BaAlGe (P-6m2): calculated and measured properties

Lattice constant c. Calculations give 5.17 Å with PBE, 5.066 Å with PBEsol and 5.207 Å with r2SCAN. In the lab it is 5.14 Å (experimental lattice constant quoted from Evans et al.).

Lattice constant a. Calculations give 4.383 Å with PBE, 4.349 Å with r2SCAN and 4.334 Å with PBEsol. In the lab it is 4.351 Å (experimental lattice constant quoted from Evans et al.).

Band gap. Calculations give 0.00 eV with PBEsol, 0.00 eV with LDA+SOC, 0.00 eV with revPBE+D3(BJ), 0.00 eV with r2SCAN+rVV10, 0.00 eV with r2SCAN, 0.00 eV with optB88-vdW, 0.00 eV with LDA, 0.00 eV with RPBE, 0.00 eV with WC, 0.00 eV with rev-vdW-DF2, 0.00 eV with PBE, 0.00 eV with rSCAN, 0.00 eV with PBEsol+D3(BJ) and 0.00 eV with PBE+D3(BJ). Measurements give 0 eV (a metal, no gap).